spinel zinc manganite by optB88-vdW (remark: without LO-TO splitting) → highest-frequency Γ mode without LO–TO splitting 646 cm⁻¹; vs lab value: highest zone-centre phonon 679 cm⁻¹ (tetragonal spinel, ceramic, 300 K, micro-Raman scattering)
ilmenite-type cobalt metatitanate by r2SCAN+U (remark: without LO-TO splitting) → highest-frequency Γ mode without LO–TO splitting 694 cm⁻¹; vs lab value: highest zone-centre phonon 693 cm⁻¹ (ilmenite, single crystal, 300 K, polarized Raman scattering)
211 MAX phase Ta₂AlC by revPBE+D3 (remark: without LO-TO splitting) → highest-frequency Γ mode without LO–TO splitting 686 cm⁻¹
barium orthovanadate (Ba₃V₂O₈) (No. 166) by PBE+D3 (remark: without LO-TO splitting) → highest-frequency Γ mode without LO–TO splitting 850 cm⁻¹
type-a potassium copper trifluoride by rev-vdW-DF2 (remark: without LO-TO splitting) → highest-frequency Γ mode without LO–TO splitting 462 cm⁻¹
tetragonal bismuthyl chloride by BLYP (remark: it relaxed far from the starting structure; without LO-TO splitting) → highest-frequency Γ mode without LO–TO splitting 483 cm⁻¹
olivine-type lithium nickel phosphate by revPBE (remark: without LO-TO splitting) → highest-frequency Γ mode without LO–TO splitting 1059 cm⁻¹
chalcopyrite copper indium sulfide (No. 122) by HSEsol (remark: without LO-TO splitting) → highest-frequency Γ mode without LO–TO splitting 335 cm⁻¹; vs lab value: highest zone-centre phonon 328 cm⁻¹ (infrared spectroscopy)
geikielite (magnesium metatitanate) by SCAN (remark: without LO-TO splitting) → highest-frequency Γ mode without LO–TO splitting 723 cm⁻¹; vs lab value: highest zone-centre phonon 714 cm⁻¹ (powder, 293 K, Raman spectroscopy)
tetragonal barium molybdate by B3LYP (remark: without LO-TO splitting) → highest-frequency Γ mode without LO–TO splitting 912 cm⁻¹; vs lab value: highest zone-centre phonon 892 cm⁻¹ (spontaneous Raman)
triniobium octabromide (Nb₃Br₈) (No. 166) by BLYP (remark: it relaxed far from the starting structure; without LO-TO splitting) → highest-frequency Γ mode without LO–TO splitting 278 cm⁻¹; vs lab value: highest zone-centre phonon 310 cm⁻¹ (300 K, polarized Raman scattering)
rock-salt SrS (Fm-3m) by optB86b-vdW (remark: without LO-TO splitting) → highest-frequency Γ mode without LO–TO splitting 188 cm⁻¹; vs lab value: zone-centre TO phonon 194 cm⁻¹ (NaCl type)
berndtite (tin(IV) sulfide) (No. 164) by r2SCAN+D3 (remark: without LO-TO splitting) → highest-frequency Γ mode without LO–TO splitting 345 cm⁻¹; vs lab value: highest zone-centre phonon 339 cm⁻¹ (single crystal, room-temperature far-infrared reflectivity)
sulvanite Cu₃VS₄ (No. 215) by GGA-PBEsol (remark: without LO-TO splitting) → highest-frequency Γ mode without LO–TO splitting 451 cm⁻¹
rubidium chlorate (RbClO₃) (No. 160) by r2SCAN+D4 (remark: without LO-TO splitting) → highest-frequency Γ mode without LO–TO splitting 946 cm⁻¹
rutile ruthenium oxide by HSEsol (remark: without LO-TO splitting) → highest-frequency Γ mode without LO–TO splitting 810 cm⁻¹; vs lab value: highest zone-centre phonon 716 cm⁻¹ (rutile, single crystal, B2g, highest of Raman-active modes only, Raman scattering)
magnesium aluminum oxide spinel (No. 227) by optB88-vdW (remark: without LO-TO splitting) → highest-frequency Γ mode without LO–TO splitting 746 cm⁻¹; vs lab value: highest zone-centre phonon 768 cm⁻¹ (cubic spinel, single crystal, confocal Raman)
Rb2ZrF6 (P-3m1) by LAK (remark: without LO-TO splitting) → highest-frequency Γ mode without LO–TO splitting 574 cm⁻¹
CsCl-type cesium iodide (No. 221) by revPBE+D3 (remark: without LO-TO splitting) → highest-frequency Γ mode without LO–TO splitting 54 cm⁻¹; vs lab value: highest zone-centre phonon 63.7 cm⁻¹ (give or take 1.7)
cadmium(II) chloride (CdCl₂) (No. 166) by RPBE (remark: it relaxed far from the starting structure; without LO-TO splitting) → highest-frequency Γ mode without LO–TO splitting 196 cm⁻¹
NaCl-type barium monoxide by revPBE+D3 (remark: without LO-TO splitting) → highest-frequency Γ mode without LO–TO splitting 88 cm⁻¹; vs lab value: highest zone-centre phonon 146 cm⁻¹ (infrared TO mode)
LiYF4 (I41/a) by r2SCANh (remark: without LO-TO splitting) → highest-frequency Γ mode without LO–TO splitting 474 cm⁻¹; vs lab value: highest zone-centre phonon 447 cm⁻¹ (Raman)
kyawthuite (BiSbO4) (C2/c) by PET-OMAD, harmonic, on a structure that the potential relaxed and DFT didn't (remark: without LO-TO splitting) → highest-frequency Γ mode without LO–TO splitting 722 cm⁻¹; vs lab value: highest zone-centre phonon 783 cm⁻¹ (powder, Raman)
GdFeO3 (Pnma) by revPBE (remark: without LO-TO splitting) → highest-frequency Γ mode without LO–TO splitting 534 cm⁻¹; vs lab value: highest zone-centre phonon 640.5 cm⁻¹ (powder, 80 K, Raman)